2H-gallium phosphide, P = 1.5 GPa | HSE06 | theoretical VBM–CBM gap: 2.20 eV [lab value: GaP (P63mc): band gap 2.19 eV (nanostructure, film, 10 K, photoluminescence excitation)]
wurtzite MgO [P63mc] | PBE | theoretical VBM–CBM gap: 3.43 eV [lab value: MgO (phase not stated): band gap 7.8 eV (bulk value, approximate)]
Sr2ZnMoO6 [Fm-3m], +1% uniaxial strain along [001] | LDA | theoretical VBM–CBM gap: 1.89 eV [lab value: unstrained Sr2ZnMoO6 (I4/m): band gap 2.7 eV (powder, diffuse reflectance)]
W2MoReTe8 [Pmm2] | LAK | theoretical VBM–CBM gap: 0.00 eV
Bi₂SnTe₄ [F222] | HSE06 | theoretical VBM–CBM gap: 0.00 eV
GeSnTe₂ [R3m] | RPBE | theoretical VBM–CBM gap: 0.59 eV
LuNbO₄ (lutetium niobate) [P2/c], biaxially strained by -0.75% in the (001) plane | HSE06@PBE | theoretical VBM–CBM gap: 5.50 eV
Co₆TaW [P4/mmm], biaxially strained by -1.2% in the (001) plane | PBEsol | theoretical VBM–CBM gap: 0.00 eV
Cl₆CsKTe [F4̄3m], under biaxial strain of +4.5% in the (111) plane, other dimensions fixed | HSE06 | theoretical VBM–CBM gap: 3.62 eV
F₅Li₃Na₂ [I4/mmm], under biaxial strain of +3% in the (001) plane, other dimensions fixed | LDA (VWN) | theoretical VBM–CBM gap: 6.32 eV
O₆Pb₂SnZr [Pmm2] | LDA | theoretical VBM–CBM gap: 2.26 eV
Ag₂CoCu [Pmm2], P = 12 GPa | PBE | theoretical VBM–CBM gap: 0.00 eV
In₂S₃ (indium sulfide) [R3̄m], biaxially strained by -0.75% in the (0001) plane | r²SCAN+rVV10 | theoretical VBM–CBM gap: 0.99 eV [lab value: unstrained In2S3 (I41/amd): band gap 2.1 eV]
MoSe₈W₃ [P6̄m2], biaxially strained by +1% in the (0001) plane | HSE06@PBE | theoretical VBM–CBM gap: 1.21 eV
YbYH2O4 [Pm] | PBEsol (remark: 4f levels left out) | theoretical VBM–CBM gap: 4.02 eV
hexagonal gallium telluride | HSE06 | theoretical VBM–CBM gap: 0.72 eV [lab value: GaTe (P63/mmc): smallest direct gap 1.45 eV (film, optical transmission)]
NaNbO₃ (sodium niobate) [Amm2] | HSE06 | theoretical VBM–CBM gap: 3.49 eV [lab value: NaNbO3 (Pbcm): band gap 3.78 eV (295 K, spectroscopic ellipsometry)]
Pb₂SSe [P4/nmm], biaxially strained by +0.75% in the (001) plane | HSE06 | theoretical VBM–CBM gap: 0.90 eV [lab value: unstrained PbS0.5Se0.5 (alloy, Fm-3m): band gap 0.33 eV (300 K)]
tetragonal lead titanate [P4mm], uniaxially strained by -1.5% along [001] | GW (G₀W₀@PBE) | theoretical VBM–CBM gap: 3.55 eV
ZrAl [P4/mmm], -1.6% uniaxial strain along [001] | vdW-DF-C09 | theoretical VBM–CBM gap: 0.00 eV [lab value: unstrained ZrAl (Cmcm): band gap 0 eV (metallic, no gap)]
wurtzite gallium arsenide [P6₃mc], biaxially strained by -2% in the (101̄0) plane | HSE06@PBE | theoretical VBM–CBM gap: 1.17 eV [lab value: unstrained GaAs (ZnS type, F-43m): band gap 1.35 eV (298 K)]
Cd₂Mg₂SeTe₃ [R3m] | PBE | theoretical VBM–CBM gap: 0.72 eV
B₂CoFe [P2₁/m], uniaxially strained by +1.5% along [010] | PBE | theoretical VBM–CBM gap: 0.00 eV
Sb₂O₅ (antimony pentoxide) [P2₁/c] | HSE06@PBE | theoretical VBM–CBM gap: 1.85 eV [lab value: Sb2O5 (phase not stated): band gap 3.0 eV (anodic passive film on the metal)]
AuInNCl [R3m] | LAK | theoretical VBM–CBM gap: 0.00 eV
ZrTi2VSi4 [Pmm2], at 4 GPa | PBEsol | theoretical VBM–CBM gap: 0.00 eV
WMoSSe3 [P3m1], +3% biaxial strain in the (0001) plane | HSE06@PBE | theoretical VBM–CBM gap: 0.73 eV
LaYN2 [C2/m], +2.25% shear strain between [010] and [001] | PBE | theoretical VBM–CBM gap: 0.17 eV
Hf₃S₄Se₂ [P3̄m1], applied [0001]–[11̄00] shear of +0.75% | LDA (remark: doubtful: the gap is so narrow that the bands may be crossed or inverted) | theoretical VBM–CBM gap: 0.04 eV
Cd₂Ge₂I₃N₃ [R3] | HSE06 | theoretical VBM–CBM gap: 0.00 eV
ζ-FeZn₁₃, biaxially strained by +0.5% in the (001) plane | r2SCAN | theoretical VBM–CBM gap: 0.00 eV
MoSTe₃W [P3m1] | optB88-vdW (remark: doubtful: the gap is so narrow that the bands may be crossed or inverted) | theoretical VBM–CBM gap: 0.06 eV